Calculated properties

ScCr4N5 in #87 / r²SCAN+rVV10 / maximum atomic magnetic moment μ_max 2.32 μB / saturation magnetisation μ_0M_s 0.00 T / ferromagnetic stabilization energy relative to the lowest competing magnetic order -195.7 meV per magnetic atom
NaFeO2 in #33 / HSE06 / maximum atomic magnetic moment μ_max 3.74 μB / saturation magnetisation μ_0M_s 0.00 T / ferromagnetic stabilization energy relative to the lowest competing magnetic order -282 meV per magnetic atom; vs experiment: ordered moment = 4.2 μB (β, for Fe, 290 K); NaFeO2 (R-3m): saturation moment per atom = 1.25 μB (in a saturating field, pulsed-field magnetization to 25 T)
TlTaOCl4 in #12 / r²SCAN+rVV10 / calculated density 5.46 g/cm3 / cohesive energy per atom 4.55 eV/atom
RbMnN2 in #227 / PBE / net spin moment 0.00 μB per atom
SrPa2O6 in #15 / r2SCAN / mean atomic volume 13.6 Å^3/atom
SnWO4 in #141 / r2SCAN / calculated density 6.12 g/cm3 / energy relative to competing phases 129 meV/atom / cohesive energy per atom 5.66 eV/atom
CaNiH3 in Pm-3m / derived from r²SCAN and from the RPA on formation and cohesion (on PBE's orbitals) / RPA correction to the formation energy 0.13 eV/atom
LiCrSiO4 in #63 / r²SCAN+U / mean atomic volume 9.4 Å^3/atom
LuMn2C2 in #164 / r2SCAN / mean atomic volume 11.3 Å^3/atom
Ti2TaWC4 in #194 / r2SCAN / ΔE_f -0.73 eV/atom
Ca7Co3O10 in #1 / r²SCAN+U / maximum atomic magnetic moment μ_max 2.60 μB / saturation magnetisation μ_0M_s 0.14 T / ferromagnetic stabilization energy relative to the lowest competing magnetic order -10 meV per magnetic atom
Cs2RbScBr6 in #225 / r2SCAN / calculated density 3.61 g/cm3 / energy relative to competing phases 22 meV/atom / cohesive energy per atom 3.44 eV/atom
GdZn2 in #74 / PBE / mean atomic volume 20.6 Å^3/atom
NaSiBO4 in #82 / r2SCAN / calculated density 2.79 g/cm3 / energy relative to competing phases 7 meV/atom / cohesive energy per atom 6.05 eV/atom
Ba2VSeS4 in #12 / r²SCAN+rVV10 / energy relative to competing phases 32 meV/atom
Li3AuC4 in #139 / r2SCAN / calculated density 3.69 g/cm3 / energy relative to competing phases 358 meV/atom / cohesive energy per atom 4.67 eV/atom